According to r²SCAN, Si2GeC (C2/m, monoclinic) has a mean separation ⟨d⟩ between germanium and its 4 closest neighbors of 2.270 Å and a mean separation ⟨d⟩ between carbon and its 4 closest neighbors of 1.976 Å.
At the HSE level, In2Se (indium(I) selenide) (P-3m1, trigonal) ((11-20)-plane biaxial strain: -1%) (remark: without LO-TO splitting) shows a highest-frequency Γ mode without LO–TO splitting of 121 1/cm.
At the r²SCAN level, GdVO4 (gadolinium vanadate) (P4/nbm, tetragonal) shows a V/N of 12.1 Å3/atom. Experiment gives GdVO4 (I41/amd) a volume of 13.86 Å³/atom (293 K, diffraction).
At the GGA-PBEsol level, Na3NbSe4 (I-43m) (remark: without LO-TO splitting) shows a highest-frequency Γ mode without LO–TO splitting of 295 1/cm.
According to r²SCAN, ZnTi2Mo (P4/mmm, tetragonal) has an electronic DOS in a window of about ±0.2 eV centered on the Fermi energy of 0.912 states/eV per atom, a mean Fermi speed of 3.310 10⁵ m/s, a direction-averaged ω_p of 4.519 eV, an in-plane Drude plasma frequency of 4.769 eV, a product of resistivity and electron mean free path, averaged over directions of 9.494 10⁻¹⁶ Ω m² and an in-plane ρ_0 × λ (⊥ c) of 8.514 10⁻¹⁶ Ω m².
At the HSE level, Ta2N (ditantalum nitride) (P63/mmc, hexagonal) (in the unit cell of Mo2N) shows an electronic DOS in a window of about ±0.2 eV centered on the Fermi energy of 0.348 states/eV per atom.
According to DD-r2SCANH, LuInW2O8 (P-3m1) (remark: doubtful: the result may owe much to the strain of another method's geometry) has a calculated minimum direct energy gap of 6.574 eV.
According to SevenNet-l3i5 (machine-learned potential), MgZn2As2 (P-3m1, trigonal) (remark: without LO-TO splitting) has a highest-frequency Γ mode without LO–TO splitting of 175 1/cm.
According to r²SCAN, Al3P2Sb (I-4m2) has a lattice parameter a of 4.034 Å, a lattice constant c of 17.11 Å, a theoretical density of 3.158 g cm⁻³, a ⟨d_NN⟩ of 2.439 Å, a min. Al–1NN distance of 2.405 Å and a d_max from Al to its first coordination shell of 2.607 Å.
According to B1WC, ordered Sn0.25Si0.75 (R3m, rhombohedral) ((0001)-plane biaxial strain: +0.8%) has a calculated band gap of 0.89 eV.
According to r2SCAN+D3(BJ), PbGe5P6 (Cm) has a V/N of 22.7 Å3/atom.
According to MACE-MPA-0 (machine-learned potential), Y3ZnGa3Ge2 (P-62m, hexagonal) (remark: without LO-TO splitting) has a highest-frequency Γ mode without LO–TO splitting of 185 1/cm.
At the GFN1-xTB (tight binding) level, Ga3AlBAs5 (Imm2, orthorhombic) (remark: without LO-TO splitting) shows a highest-frequency Γ mode without LO–TO splitting of 520 1/cm.
According to AM05+U, Cs2SrMgBr6 (Fm-3m, cubic) has a V/N of 36.4 Å3/atom.
According to HSE, ZrAuCu2 (Pmm2, orthorhombic) has a calculated band gap of 0.00 eV.
At the HSE level, Y3Ag2 (Cmmm, orthorhombic) shows an electronic DOS in a window of about ±0.2 eV centered on the Fermi energy of 0.635 states/eV per atom.
At the PET-OMAD-S (machine-learned potential) level, Ga5Al2P4As3 (R3m) shows a C44 of 35.66 GPa, a Poisson's ratio (Voigt–Reuss–Hill average) of 0.264, a hardness (Vickers, empirical estimate) of 6.181 GPa, a polycrystalline longitudinal sound velocity of 5.523 km/s, a polycrystalline shear wave velocity of 3.126 km/s and a Debye temperature from elastic wave velocities of 373.5 K.
At the r2SCAN+D3(BJ) level, ordered PtSe1.2Te0.8 (P3m1, trigonal) ([11-20] axis strained uniaxially by +2.25%) (remark: without LO-TO splitting) shows a highest-frequency Γ mode without LO–TO splitting of 209 1/cm.
According to HSE, PdTe2 (palladium ditelluride) (P-3m1, trigonal) ([0001] axis strained uniaxially by -0.75%) has a calculated band gap of 0.00 eV. In experiments on unstrained PdTe2 (P-3m1), the band gap is 0 eV (a metal, no gap).
At the HSE level, MgGeN2 (P3m1) shows a calculated minimum direct energy gap of 1.468 eV. Experiment gives MgGeN2 (Pna21) a band gap of 4.28 eV (film, optical transmittance).
According to DFT-LDA, Pt2SnSiS2 (P21, monoclinic) (remark: doubtful: it includes the strain energy of another functional's geometry) has an enthalpy of formation of -0.74 eV atom⁻¹.
At the DFT-LDA level, Na2AuCuTe2 (P-6m2, hexagonal) (remark: doubtful: it includes the strain energy of another functional's geometry) shows an enthalpy of formation of -0.44 eV atom⁻¹.
According to N12, anti-CdI2-type Ti2O (P-3m1) has a calculated band gap of 0.00 eV.
At the r²SCAN level, B20 cobalt monosilicide (P213, cubic) ([110] axis strained uniaxially by -2.4%) shows a V/N of 10.4 Å3/atom.
According to r²SCAN, VTi3 (Fm-3m, cubic) has a V/N of 17.0 Å3/atom.
According to PBEsol on HSE06 bands with spin–orbit coupling, Ga2AlN3 (P3m1, trigonal) has a basal-plane hole mobility at room temperature of 89.60 cm² V⁻¹ s⁻¹, a hole mobility μ_h along [001] at room temperature of 16.32 cm² V⁻¹ s⁻¹, a hole mobility along the stress direction at room temperature of 16.32 cm² V⁻¹ s⁻¹ and a mean transverse hole mobility μ_h (⊥ loading axis, T = 300 K) of 89.60 cm² V⁻¹ s⁻¹.
According to EAM (force field), B2 cobalt aluminide (Pm-3m, cubic) ((111)-plane biaxial strain: +2%) has an E(ε) − E(0) of 7.358 meV/atom and an average in-plane stress (tensile positive) of 4.240 GPa.
At the HSE level, MnSnNi10 (C2/m, monoclinic) (remark: doubtful: the cell isn't fully relaxed) shows a magnetic moment of 0.96 μB per atom.
At the GGA-PBEsol level, Ta2V2WFe (P4mm) shows an enthalpy of formation of -0.08 eV atom⁻¹.
At the GGA-PBEsol level, Pb3Sn3SeS5 (Cm) (+1.5% biaxial strain in the (100) plane, other dimensions held) shows a calculated band gap of 0.45 eV.
According to r²SCAN, NiAs-type AlAs (P63/mmc) (-1% uniaxial strain along [0001]) has a wavenumber of the lowest-lying optical phonon at the Brillouin zone centre (negative if imaginary) of 168.8 1/cm.
According to GGA-PBEsol, AlVPd2 (P4/mmm, tetragonal) has a B_0 of 194 GPa.